{"compound": "ordered Ga₀.₅Al₀.₅As", "space_group": "P3m1", "system": "-0.8% biaxial strain in the (0001) plane", "method": "DFT (PBEsol)", "mean atomic volume [Å^3/atom]": 22.7}
{"compound": "AlNiHf", "space_group": "P6̄2m", "method": "DFT (PBE)", "mean atomic volume [Å^3/atom]": 15.7}
{"compound": "2H-Au", "system": "-0.5% biaxial strain in the (11-20) plane", "method": "DFT (PBE)", "mean atomic volume [Å^3/atom]": 18.0, "experiment": "unstrained Au (P63/mmc): volume 17.77 Å³/atom (diffraction)"}
{"compound": "Sn₃GeSi₂N₈", "space_group": "Pm", "system": "-2.25% biaxial strain in the (001) plane", "method": "PET-OMAD-S (machine-learned potential)", "mean atomic volume [Å^3/atom]": 13.3}
{"compound": "Al₆PAs₅", "space_group": "P3m1", "method": "GFN1-xTB (tight binding)", "mean atomic volume [Å^3/atom]": 21.6}
{"compound": "HgZnCd₂Mg₂Te₆", "space_group": "P1", "method": "PET-OMAD-S (machine-learned potential)", "mean atomic volume [Å^3/atom]": 32.9}
{"compound": "In₃P₂Sb", "space_group": "I4̄m2", "method": "DFT-LDA", "mean atomic volume [Å^3/atom]": 27.3}
{"compound": "Ga₂ZnRuSc₄", "space_group": "R3̄m", "method": "DFT (PBEsol)", "mean atomic volume [Å^3/atom]": 17.4}